Simulation summary

compound	symmetry	case	theory	remark	result	experimental value
(0001)-oriented TaCs2Br6 surface	P-3m1, #164	12.5-Å-thick slab	HSE06	-	electronic DOS in a window of about ±0.2 eV centered on the Fermi energy 0.904 states/eV per atom	-
Fr4AuBr3	Cmmm	neutral Au vacancy, 32-atom cell, from the pure elements	r2SCAN	-	defect formation energy 0.7 eV	-
Mo2WTiSe4Te4	Cm, #8	-	vdW-DF	doubtful: it includes the strain energy of another functional's geometry	ΔH_mix relative to WMoSe2Te2 (C2/m) and TiMoSe2Te2 (C2/m) 3.161 meV atom⁻¹	-
wolframite-type scandium niobate	P2/c, #13	Re replacing Nb, 12.5% Re doping	HSE06	-	calculated widest gap in the density of states around E_F 2.258 eV; calculated gap between the highest occupied and lowest unoccupied levels 1.885 eV; net spin magnetization integrated over the cell 2 Bohr magnetons; largest local spin magnetic moment μ_spin 1.057 Bohr magnetons	undoped ScNbO4 (monoclinic wolframite-type, P2/c): band gap 4.8 eV (powder, UV-vis diffuse reflectance)
Al3BP3As	Pmm2	(100) surface, 9.2 Å film	N12-SX	-	calculated VBM–CBM gap 0.9 eV	-
Ga8RuCo5Fe2	I4/mmm, #139	-	PBEsol+DMFT	-	largest lasting magnetic moment of any d shell in the paramagnetic regime 1.500 Bohr magnetons; max. d-shell μ_inst 2.147 Bohr magnetons; quasiparticle mass enhancement factor m*/m_b 2.876	-
Cs3KTa3BiO12	R-3m	-	MACE-MPA-0 (machine-learned potential)	-	polycrystalline shear modulus in the Voigt-Reuss-Hill approximation 85.04 GPa; polycrystalline Young's modulus (Hill) 198.5 GPa; maximum zone-centre phonon frequency ω_max of the modelled cell 715.2 cm-1; VRH Poisson's ratio 0.167; polycrystalline longitudinal sound velocity 5.239 km s⁻¹; transverse acoustic velocity v_T in polycrystalline form 3.312 km s⁻¹	-
(1 0 1)-oriented Al3FeMn2 surface	P4/mmm, #123	10.8-Å-thick slab	r2SCAN	-	electronic DOS in a window of about ±0.2 eV centered on the Fermi energy 0.584 states/eV per atom; spin polarization ratio near the Fermi energy -17.75 %; largest local spin magnetic moment μ_spin 3.860 Bohr magnetons	-
(1 0 0)-oriented Nb4Ti surface	C2/m, #12	13.4-Å-thick slab	r2SCAN	-	calculated VBM–CBM gap 0.0 eV	-
Ga8N7P	Cm	neutral Ga vacancy (site 3 of 6), 32-atom cell	r2SCAN	doubtful	net spin magnetization integrated over the cell 0.125 Bohr magnetons; largest local spin magnetic moment μ_spin 0.008 Bohr magnetons	-
CoLaAs2	C2/m, #12	Cu replacing Co, substitution level 1/8	r2SCAN	-	largest local spin magnetic moment μ_spin 1.292 Bohr magnetons	-
AgPt9Mg2	P4/mmm, #123	Sn replacing Mg, substitution level 1/8	HSE06	-	substitution energy 0.7 eV	-
(1 1 0)-oriented SnCuRhMg surface	F-43m, #216	11.1-Å-thick slab	LDA	-	work function φ 4.4 eV	-
AlAuAg7GeSb	Cm, #8	-	LDA	-	electronic DOS in a window of about ±0.4 eV centered on the Fermi energy 0.323 states/eV per atom	-
GaPtZrLi	F-43m, #216	-	PBEsol	-	min. optical phonon freq. at Γ (imag. as negative) 156.9 cm-1	-
CaMgSb	I4/mmm	(100) surface, 8.8 Å film	LDA	doubtful: it includes the strain energy of another functional's geometry	γ_surf 1.0 J/m2	-